DFT results

PBE run on Mn2Ti in Fd-3m finished: enthalpy of formation = -0.24 eV per atom [expt.: Mn2Ti (P63/mmc): formation enthalpy = -86.75 kJ/mol (298 K, drop calorimetry)]
r2SCAN run on DyLi3S3 in P-31m finished: enthalpy of formation = -1.82 eV per atom